Ca2NiAuN (P4/mmm) | DFT (r2SCAN) | volume: 17.9 A^3/atom
AuPt5La8 (I-4, #82) | DFT (r2SCAN) | volume: 27.7 A^3/atom
Rh2Zr4N (Fd-3m, #227) | DFT (r2SCAN) | volume: 17.0 A^3/atom
Ga3PtCa2 (P63/mmc, #194) | DFT (r2SCAN) | volume: 19.1 A^3/atom
SrAuZn (Pnma) | DFT (r2SCAN) | volume: 23.7 A^3/atom
ZnNa3F6 (P21/c, #14) | DFT (r2SCAN) | volume: 12.2 A^3/atom
BiIn2Au8 (P-1, #2) | DFT (r2SCAN) | volume: 20.5 A^3/atom
GdSeO4Cl (C2/m, #12) | DFT (r2SCAN) | volume: 16.5 A^3/atom
Pt6ZrY5 (Immm, #71) | DFT (r2SCAN) | volume: 20.8 A^3/atom
Sn2MgCa (P4/mmm, #123) | DFT (r2SCAN) | volume: 25.3 A^3/atom
Ag9O2F14 (P1, #1) | r2SCAN+rVV10 | volume: 13.7 A^3/atom
SmSrKBr6 (P-31c, #163) | r2SCAN+rVV10 | volume: 37.5 A^3/atom
Nb5Ba6S17 (P1, #1) | r2SCAN+rVV10 | volume: 24.6 A^3/atom
ThCuNaS3 (Cmcm, #63) | DFT (r2SCAN) | volume: 22.7 A^3/atom
ruthenium(IV) bromide (Cmmm, #65) | r2SCAN+rVV10 | volume: 27.4 A^3/atom
C20H17ClN2O4 (P1, #1) | r2SCAN+rVV10 | volume: 9.5 A^3/atom; vs experimental value: volume 10.29 Å³/atom (296 K, diffraction)
PtRaO3 (P63mc, #186) | DFT (r2SCAN) | volume: 16.4 A^3/atom
Pb2InTaO6 (C2/m) | DFT (r2SCAN) | volume: 13.7 A^3/atom
TaScP2 (R3m, #160) | DFT (r2SCAN) | volume: 17.1 A^3/atom
C13H19NO4S (P21, #4) | r2SCAN+rVV10 | volume: 8.1 A^3/atom
RbNaTlBi (R3m) | r2SCAN+rVV10 | volume: 37.8 A^3/atom
AgMgLa (P-62m, #189) | DFT (r2SCAN) | volume: 26.3 A^3/atom
Ag4Mg8Sr (I4/mmm, #139) | DFT (r2SCAN) | volume: 21.5 A^3/atom
SrB2Br8 (C2/c, #15) | r2SCAN+rVV10 | volume: 29.4 A^3/atom
GaTiIr2 (I4/mmm, #139) | DFT (r2SCAN) | volume: 14.3 A^3/atom
C19H16N4S (P-1, #2) | r2SCAN+rVV10 | volume: 9.5 A^3/atom
L10 CoPt (P4/mmm) | DFT (r2SCAN) | volume: 13.3 A^3/atom; vs experimental value: volume 13.34 Å³/atom (diffraction)
vacancy-ordered double perovskite cesium hexaiodotellurate(IV) | r2SCAN+rVV10 | volume: 44.3 A^3/atom
MgNi4B4 (P42/n) | DFT (r2SCAN) | volume: 9.8 A^3/atom
RbCsSiS3 (C2/m, #12) | r2SCAN+rVV10 | volume: 30.7 A^3/atom
In2AgNa3 (Fd-3m, #227) | DFT (r2SCAN) | volume: 26.5 A^3/atom; vs experimental value: volume 26.87 Å³/atom (diffraction)
C18H12N2NiS2 (P21/c, #14) | r2SCAN+rVV10 | volume: 9.7 A^3/atom